{"compound": "Fr₆Se₂IBr", "space_group": "No. 187", "method": "MS-PBEl", "calculated energy band gap [eV]": 1.87}
{"compound": "ScGaAl2N4", "space_group": "P-42m", "system": "-4.5% uniaxial strain along [001], other dimensions held", "method": "SCAN", "calculated energy band gap [eV]": 3.66}
{"compound": "In₂S₃", "space_group": "No. 12", "system": "biaxial ε∥ = +3%, (001) plane", "measured": "unstrained In2S3 (β, I41/amd): band gap = 2.0 eV (direct)", "method": "HSE06 hybrid DFT", "calculated energy band gap [eV]": 1.77}
{"compound": "VSi₂", "space_group": "No. 70", "system": "biaxial ε∥ = -0.5%, (100) plane", "measured": "unstrained VSi2 (P6222): band gap = 0 eV (a metal, no gap)", "method": "DFT (PBEsol)", "calculated energy band gap [eV]": 0.00}
{"compound": "IrCu₇", "space_group": "No. 123", "method": "r2SCAN meta-GGA", "calculated energy band gap [eV]": 0.00}
{"compound": "SrGeF6", "space_group": "R-3m", "method": "RS-DDH", "calculated energy band gap [eV]": 11.26}
{"compound": "monoclinic wolframite ScNbO₄", "measured": "band gap = 4.8 eV (monoclinic wolframite-type, powder, UV-vis diffuse reflectance)", "method": "r2SCAN0", "calculated energy band gap [eV]": 6.22}
{"compound": "HgMgSe₂", "space_group": "No. 26", "method": "r2SCAN0", "calculated energy band gap [eV]": 2.46}
{"compound": "W3NbC2N2", "space_group": "Pmm2", "system": "on the lattice of Ta3NbC2N2", "method": "rVV10", "calculated energy band gap [eV]": 0.00}
{"compound": "Sr₃OSe₂", "space_group": "No. 164", "system": "using the Sr₃OS₂ cell parameters", "method": "HSE06 hybrid DFT", "calculated energy band gap [eV]": 2.81}
{"compound": "Rb₂InBiCl₆", "space_group": "No. 146", "method": "HSE06 hybrid DFT", "calculated energy band gap [eV]": 2.98}
{"compound": "Cs₂NaInH₆", "space_group": "No. 225", "system": "P = 3 GPa", "method": "DFT-LDA", "calculated energy band gap [eV]": 0.51}